- K3RhF6 (space group P21/c): DFT (r2SCAN) density 3.33 g/cm³, energy above competing phases 13 meV/atom, cohesive energy 3.95 eV/atom
- TiNbMoB6 (space group R3m): DFT (r2SCAN) density 6.08 g/cm³, energy above competing phases 34 meV/atom, cohesive energy 6.72 eV/atom, states at Fermi level 0.22 per eV per atom
- calcium iridium silicide Ca2Ir3Si (space group R-3m): DFT (r2SCAN) energy of formation -0.69 eV/atom
- Ce2PON (space group P3m1): DFT (r2SCAN) volume 17.9 Å³/atom
- Pd2Pt3Ga (space group C2/m): DFT (r2SCAN) volume 15.0 Å³/atom
- MnP-type NiSi (space group Pnma): DFT (r2SCAN) volume 11.9 Å³/atom; vs measured: volume = 12.09 Å³/atom (diffraction)
- NiSi2 on Si, type B, Pt first, doped to 3 × 10²⁰ cm⁻³: our DFT code (LDA) electron barrier 0.349 eV, work of separation 2.39 J/m², Fermi level's depth in the slab's own bands 0.00 eV, log10 of the n-type contact resistivity -9.06 Ω cm², log10 of the p-type contact resistivity -9.05 Ω cm²
- ordered Ba0.5Sr0.5Pd(111) (space group Fm-3m): DFT (r2SCAN) work function 2.06 eV
- holmium rhodium iridium silicide HoRhIrSi2 (space group P4/nmm): DFT-PBEsol (remark: 4f moments left out) net moment 0.00 μB/atom
- rubidium thorium oxide Rb4ThO4 (space group P-421c): hybrid DFT (HSE06) theoretical least direct gap 3.43 eV
- VIr3 (space group Pm-3m), (111) surface: DFT-PBE work function 5.33 eV
- intermetallic TaNi6Sn (space group P4/mmm): DFT (r2SCAN) density 11.02 g/cm³, energy above competing phases 6 meV/atom, cohesive energy 5.13 eV/atom, states at Fermi level 0.51 per eV per atom
- Ir2Be (space group I4/mmm), (101) surface: DFT-PBE work function 4.82 eV
- Ba2RhPt2 (space group Cmce): DFT (r2SCAN) volume 25.0 Å³/atom
- ordered AlTe0.5Se0.5 (space group P-3m1): r2SCAN+D4 volume 28.3 Å³/atom
- intermetallic ThNi2Al3 (space group P6/mmm): DFT (r2SCAN) density 7.28 g/cm³, energy above competing phases -39 meV/atom, cohesive energy 5.00 eV/atom, states at Fermi level 0.41 per eV per atom
- intermetallic PtPb(10-10) (space group P63/mmc): DFT (r2SCAN) surface energy 0.73 J/m2
- As in Ga30In6N36: VASP (HSE06 on PBE+U geometries) level above the valence edge 0.5535 eV, barrier to hole capture 0.0847 eV, luminescence energy 1.79 eV, radiative electron capture coefficient 3.30 10⁻¹³ cm³/s
- intermetallic La2RuIr(101) (space group I4/mmm): r2SCAN+rVV10 surface energy 1.04 J/m2
- ordered Ga1.5Al0.5O3 (space group Pna21): hybrid DFT (HSE06) theoretical band gap 4.74 eV; vs measured: Ga1.5Al0.5O3 (alloy, monoclinic beta, C2/m): band gap = 5.15 eV (film, XPS energy loss onset)
- LiAlTiO4 (space group Imma): TASK theoretical excess of the least direct gap over the band gap in TASK 0.00 eV
- alpha-ThCl4: r2SCAN+rVV10 volume 26.4 Å³/atom; vs measured: ThCl4 (I41/amd): volume = 26.98 Å³/atom (diffraction)
- niobium technetium rhodium arsenide Nb2TcRhAs2 (space group P21/m): DFT (r2SCAN) energy of formation -0.58 eV/atom
- Rh3Ge on Rh(111) at 285 °C and −2% strain: RPBE energies in a Boltzmann average over cells with 0 to 3 CO CO coverage 0.45 ML